* WNbSe2Te2 in No. 156: MS2 density of states within about 0.2 eV of the Fermi level 0.540 states/eV per atom
* In in I41/amd: r2SCAN+rVV10 volume 27 Å³/atom; vs lab value: In (I4/mmm): volume 26.14 Å³/atom (diffraction)
* simple cubic elemental bismuth in No. 221: PBE+rVV10L density of states within about 0.2 eV of the Fermi level 0.566 states/eV per atom, mean Fermi velocity 16.62 10⁵ m/s, shear modulus (Hill average) 16.80 GPa, Young's modulus (Hill average) 45.30 GPa, elastic constant C11 128.7 GPa, elastic constant C12 10.21 GPa; vs lab value: Bi (R-3m): shear modulus 12 GPa (static), Young's modulus 31.9 GPa (isotropic)
* TaMoCN in No. 160: PBE density of states within about 0.2 eV of the Fermi level 0.349 states/eV per atom, mean Fermi velocity 5.754 10⁵ m/s
* VCuO2 in No. 194, pressure: 3 GPa: PBE density of states within about 0.2 eV of the Fermi level 0.641 states/eV per atom, spin polarisation near the Fermi level 96.04 %
* NaAuSe in No. 129: PBE formation energy -0.5 eV/atom
* NaAg3Li4S4 in No. 215, (001) in-plane biaxial strain of +2%, no out-of-plane cell relaxation: LDA energy relative to the unstrained cell 5.401 meV/atom, mean in-plane stress, positive in tension 2.357 GPa
* CdMgSSe in No. 156, ε_[1-100] = +1%, uniaxial: PBE mean electron effective mass 0.16 m_e
* Mn6Au8Zn15 in No. 225: PBE largest spin moment on one atom 3.590 μB
* WAsI in No. 6: r2SCAN+rVV10 density of states within about 0.4 eV of the Fermi level 0.446 states/eV per atom
* InCuH2O2 in No. 115, pressure: 8 GPa: PBE lattice constant a 4.710 Å, lattice constant c 2.760 Å, density 5.761 g/cm³, mean distance to the nearest neighbour 1.444 Å, shortest distance from In to its first shell of neighbours 2.362 Å, longest distance from In to its first shell of neighbours 2.842 Å
* PbGe2Se3 in No. 164: PET-MAD-S 1.6 (machine-learned potential) volume 25 Å³/atom
* Pb8S3Se5 in No. 10: PBEsol volume 27 Å³/atom
* Sb (elemental antimony) in No. 221: LDA bulk modulus 67 GPa; vs lab value: Sb (R-3m): bulk modulus 38 GPa (adiabatic, ultrasonics)
* HfZr2Nb2N5 in R3m, +1% uniaxial strain along [0001], other dimensions held: r2SCAN mean distance to the nearest neighbour 2.245 Å, shortest distance from Zr to its first shell of neighbours 2.262 Å, longest distance from Zr to its first shell of neighbours 2.318 Å
* FePt in R-3m: PET-OMat-S (machine-learned potential) volume 13 Å³/atom; vs lab value: FePt (P4/mmm): volume 13.70 Å³/atom (diffraction)